Calculated properties

YSeF [P4_2/mmc, tetragonal]; DFT (r2SCAN); computed minimum direct energy gap: 2.41 eV
TiO2 [Fd-3m]; DFT (r2SCAN); computed minimum direct energy gap: 2.23 eV; vs expt.: TiO2 (anatase, I41/amd): smallest direct gap = 3.98 eV (experiment quoted from earlier work)
TiLi2SiO5 [P4/nmm, tetragonal]; hybrid DFT (HSE06); computed minimum direct energy gap: 5.59 eV
KTcO5As [C2/c, monoclinic]; hybrid DFT (HSE06); computed minimum direct energy gap: 2.52 eV; mass density: 4.56 g/cm^3
Ba2LuNbO6 [I4/m]; hybrid DFT (HSE06); computed minimum direct energy gap: 4.54 eV
SiAsH [R3]; hybrid DFT (HSE06); computed minimum direct energy gap: 3.23 eV
AcSbTe [Pnma, orthorhombic]; hybrid DFT (HSE06); computed minimum direct energy gap: 0.99 eV
PbHfS3 [Pnma]; hybrid DFT (HSE06); computed minimum direct energy gap: 2.04 eV
B2CO5 [C2], no spin; DFT (PBE); computed minimum direct energy gap: 6.58 eV
AgDyS2 [R-3m, rhombohedral]; hybrid DFT (HSE06) (remark: 4f levels left out); computed minimum direct energy gap: 3.15 eV
TaLuO4 [I4_1/amd, tetragonal]; hybrid DFT (HSE06); computed minimum direct energy gap: 5.91 eV
MgAsBr2 [P-3m1, trigonal]; hybrid DFT (HSE06); computed minimum direct energy gap: 1.82 eV